DFT results

Crystal  Symmetry  Case  Theory  Remark  Result  observed
MoSSe  P-6m2, #187  ε_[0001] = +0.5%, uniaxial  PBE+D3(BJ)  without LO-TO splitting  highest-frequency Γ mode without LO–TO splitting 456 cm⁻¹  MoSSe (Janus 2H-type monolayer, P3m1): highest zone-centre phonon 441 cm⁻¹ (monolayer, 298 K, Raman)
Ag2In  Pmm2  +2.4% biaxial strain in the (100) plane  DFT-PBE  doubtful  strain energy 7.038 meV/atom  -
rutile HfO₂  -  -  DFT-PBEsol  doubtful  static dielectric constant ε_0 26.1  HfO2 (phase not stated): static permittivity 25 (298 K)
NiBr₂  P-3m1, #164  -  DFT-PBE  -  net spin moment 0.66 μB/atom  -
zinc-blende BN  -  (001) biaxial strain, ε = -2%  DFT-PBE  -  mass density 3.575 g/cm^3; nearest-neighbor distance averaged over all atoms 1.553 Å; d_min(N–first shell) 1.553 Å; maximum first-shell N–neighbour separation r_max 1.553 Å; (001) out-of-plane strain 0.853 %  unstrained BN (cubic (borazon), F-43m): density 3.45 g/cm³ (single crystal)
Ti₂CrMnO₆  P1, #1  -  PBE+U  -  largest atomic spin magnetic moment 4.570 Bohr magnetons  -
cubic perovskite KMnF₃  -  -  DFT-PBEsol  -  net spin moment 0.00 μB/atom  -
BaCoFeAs₂  I-4m2, #119  (001) biaxial strain, ε = +2%  DFT-PBEsol  -  electronic density of states near the Fermi level (within about 0.2 eV) 0.604 states/eV per atom; strain energy 6.887 meV/atom; mean in-plane stress (negative in compression) 2.940 GPa  -
AgCuBr₂  P3m1, #156  -  PBE0+D3(BJ)-ATM  -  calculated direct gap E_g,dir 2.738 eV  -
TiAl3-type Pd₃In  I4/mmm, #139  initially I4/mmm, polymorph 2  DFT-PBEsol  -  bulk modulus 173 GPa  -
TaNbVSi6  P2  -  rev-vdW-DF2  doubtful: the k-mesh, or the interpolation on it, may be too coarse  electronic density of states near the Fermi level (within about 0.2 eV) 0.430 states/eV per atom  -
W₂MoSi₄Ge₂  C2, #5  (001) biaxial strain, ε = -1.2%  DFT (LDA)  -  strain energy 5.221 meV/atom; mean in-plane stress (negative in compression) -5.216 GPa  -
Sn₂Si₆C₅Ge₃  P3m1, #156  +3% [1-100]/[0001] shear strain  rev-vdW-DF2  -  electronic density of states near the Fermi level (within about 0.4 eV) 0.170 states/eV per atom; strain energy 0.328 meV/atom; shear stress 0.116 GPa  -
Ti₃Ta₃Al₂C₄  P-3m1, #164  -  PET-MAD-S 1.6 (machine-learned potential)  -  average volume per atom 12.9 Å³/atom  -
θ-Ni2Si  P63/mmc  at 6 GPa  DFT-r2SCAN  -  unit-cell edge length a 3.844 Å; cell length c 4.875 Å; mass density 7.746 g/cm^3; nearest-neighbor distance averaged over all atoms 2.292 Å  Ni2Si (θ, hexagonal, high-temperature, P63/mmc) at ambient pressure: density 7.91 g/cm³; Ni2Si (P63/mmc) at ambient pressure: a = 3.836, c = 4.948 Å (diffraction)
HfTi₃O₈  C2/m, #12  ε_[001] = -0.75%, uniaxial  DFT-HSE06  -  calculated band gap E_g 3.43 eV  -
Ca₃BaO  Pm-3m, #221  -  DFT (LDA)  -  electronic density of states near the Fermi level (within about 0.2 eV) 0.698 states/eV per atom  -
IrCo2Pt  I-4m2  +1% biaxial strain in the (100) plane, other dimensions held  SevenNet-0 (machine-learned potential)  -  strain energy 4.004 meV/atom; mean in-plane stress (negative in compression) 4.754 GPa  -
In3Ga3WO12  R3  +2% biaxial strain in the (0001) plane  r2SCAN+rVV10  -  strain energy 4.846 meV/atom; mean in-plane stress (negative in compression) 3.657 GPa  -
CrN  Fm-3m  on the lattice of NbN  DFT (LDA)  -  net spin moment 1.33 μB/atom  -
W₄SeS₇  Cm, #8  (100) biaxial strain, ε = -1.2%  DFT-PBE  -  calculated direct gap E_g,dir 1.390 eV  -
GeSn  Fm-3m, #225  -  DFT (LDA)  -  electronic density of states near the Fermi level (within about 0.2 eV) 0.514 states/eV per atom; Fermi-surface average of v_F 13.48 10⁵ m/s; Voigt–Reuss–Hill shear modulus 22.72 GPa; Hill-averaged Young's modulus 61.55 GPa; elastic tensor component C11 156.3 GPa; elastic tensor component C12 27.73 GPa  -
InTeI  -  sheet, +0.75% uniaxial strain along a shortest lattice vector  HSE06@PBE  -  electron affinity 4.02 eV  -
SrPbNb₂O₆  P4/mmm, #123  (001) biaxial strain, ε = +1%  optB88-vdW  -  electronic density of states near the Fermi level (within about 0.2 eV) 0.329 states/eV per atom; strain energy 2.982 meV/atom; mean in-plane stress (negative in compression) 3.495 GPa  -